Simulation summary

When Ba2CuO2F2 (I4/mmm, No. 139) is calculated with r2SCAN+rVV10, the cell volume per atom is 15.7 A^3/atom. Experimentally, MgSiO3 (enstatite (orthorhombic)) at ambient pressure has a refractive index of 1.65 (at 589 nm, single value). When high-pressure clinoenstatite (magnesium metasilicate) (C2/c, No. 15) (under an applied pressure of 8 GPa) is calculated with HSE06+BSE, the n at 589 nm including e–h interaction is 1.722. We ran r2SCAN meta-GGA on ZrPd2O6 (P-31m, No. 162) (under uniaxial strain of +1% in the [1-100] direction) and found that its average Poisson strain is -0.390 %. We ran rVV10 on SeAsPO6F2 (P3, No. 143) and found that its B_0 is 29 GPa. We ran DFT (PBEsol) on PbHg2TeSSe (P2_1, No. 4) and found that its enthalpy of formation is -0.20 eV/atom. When ScAgCd2 (Fm-3m, No. 225) (+1.6% equibiaxial strain in (111)) is calculated with r2SCAN meta-GGA, the near-Fermi-level density of states (DOS, window half-width ≈ 0.2 eV) is 0.440 states/eV per atom, the average Fermi velocity is 5.816 10⁵ m/s, the strain energy is 5.196 meV/atom and the average in-plane normal stress (+ tensile, − compressive) is 2.611 GPa. In experiments on CaSb2O6 (P-31m), the volume is 13.27 Å³/atom (294 K, diffraction). We ran optB86b-vdW on CaSb2O6 (calcium metaantimonate) (C2/m, No. 12) and found that its cell volume per atom is 14.1 A^3/atom. We ran vdW-DF-C09 on Zn3Se2Te (I-4m2, No. 119) and found that its lowest zone-centre optic mode frequency (negative when imaginary) is 43.40 1/cm.